Computed values

## Yb2Ni12P7 in P-6
revPBE results
longitudinal sound speed cl: 5.44 km/s
transverse sound velocity: 2.76 km/s
TD: 395 K

## stephanite (Ag5SbS4)
MS2 results
remark: it relaxed far from the starting structure
unit-cell parameter a: 7.760 Å
lattice parameter b: 12.420 Å
lattice parameter c: 8.424 Å
experimental value: a = 7.833, b = 12.458, c = 8.527 Å (diffraction, on the paper's own axes)

## Li2SiO3 (dilithium metasilicate) in Cmc21, using the r²SCAN-relaxed structure
B3LYP results
calculated direct band gap: 7.90 eV

## otavite (cadmium(II) carbonate) in R-3c
r²SCAN, Reuss's bound at 300 K results
bulk modulus: 95 GPa
experimental value: bulk modulus = 97 GPa

## Nd3Ni13B2 in P6/mmm
revPBE results
unit-cell parameter a: 5.073 Å
lattice parameter c: 11.020 Å
experimental value: a = 5.005, c = 10.904 Å (hexagonal, X-ray diffraction)

## SiI4 (tetraiodosilane) in Pa-3
r²SCAN-L results
V/N: 46 Å³/atom
experimental value: volume = 42.98 Å³/atom (diffraction)

## rhodochrosite (manganese(II) carbonate)
vdW-DF2 results
remark: in its own antiferromagnetic order
net magnetic moment μ: 0.0 μB/atom

## kotoite (trimagnesium diborate)
r²SCAN+D4 results
unit-cell parameter a: 4.489 Å
lattice parameter b: 5.374 Å
lattice parameter c: 8.386 Å
experimental value: a = 4.497, b = 5.398, c = 8.416 Å (diffraction, on the paper's own axes)

## Rb4Ge(P2S6)2 in C2/c, r2SCAN+rVV10 optimized structure
LC-ωPBE results
calculated energy band gap: 8.2 eV
experimental value: Rb4Ge(P2S6)2 (monoclinic): band gap = 3.0 eV

## monoclinic thallium gallium selenide
MS2 results
unit-cell parameter a: 10.820 Å
lattice parameter b: 10.809 Å
lattice parameter c: 15.624 Å
lattice parameter β: 100.09 degrees
experimental value: a = 10.772, b = 10.771, c = 15.636 Å (monoclinic layered, literature crystal structure, on the paper's own axes)

## Na2CdSnS4 in C2
r²SCAN0 results
calculated direct band gap: 4.04 eV

## aluminate sodalite Ca4Al6WO16 in I-43m
B3LYP results
formation energy from the elements: -3.3 eV/atom

## 211 MAX phase vanadium aluminium carbide
HSEsol results
remark: the same as without the splitting, since it is a metal in HSEsol
highest vibrational frequency at Γ including longitudinal-transverse optical splitting: 738 cm^-1

## orthorhombic zinc monoantimonide in Pbca
DFT-PBEsol results
formation energy from the elements: 0.0 eV/atom
experimental value: formation enthalpy = -4.552 kcal/mol, or -0.0987 eV/atom (298 K)

## InI (indium monoiodide) in Cmcm, r2SCAN+rVV10 optimized structure
G0W0 from r²SCAN results
calculated direct band gap: 2.09 eV

## orthorhombic iron diselenide
BEEF-vdW results
effective isotropic shear modulus μ: 86.9 GPa
E_iso: 206 GPa
ν (polycrystalline): 0.184
elastic tensor component C11: 206 GPa
elastic tensor component C12: 37.0 GPa
elastic tensor component C13: 74.5 GPa

## rhombohedral BFO
AM05 results
unit-cell parameter a: 5.551 Å
lattice parameter c: 13.731 Å
experimental value: a = 5.58, c = 13.857 Å (powder X-ray diffraction)

## NaCl-type lithium hydride
r²SCAN+rVV10 results
V/N: 8 Å³/atom
experimental value: volume = 8.45 Å³/atom (diffraction)

## Ti3O5(OH)2 (trititanic acid) in C2/m
r²SCAN+D4 results
V/N: 11 Å³/atom
experimental value: volume = 11.31 Å³/atom (300 K, diffraction)

## Bi12GeO20 in I23
vdW-DF2 results
unit-cell parameter a: 10.548 Å
experimental value: a = 10.146 Å (single crystal)

## jeppeite (potassium hexatitanate) in C2/m, using the r²SCAN-relaxed structure
GLLB-SC results
calculated direct band gap: 5.15 eV
experimental value: band gap = 3.5 eV (powder)

## Ba2TiGe2O8 (barium titanium germanate) in Cmm2
PBE+D3 results
high-frequency dielectric constant ε∞: 3.50

## zinc-blende gallium(III) phosphide
DFT (r2SCAN) results
V/N: 20 Å³/atom
experimental value: volume = 20.24 Å³/atom (diffraction)

## B11 TiAg in P4/nmm
optB86b-vdW results
V/N: 17 Å³/atom
experimental value: TiAg (P4/mmm): volume = 17.17 Å³/atom (diffraction)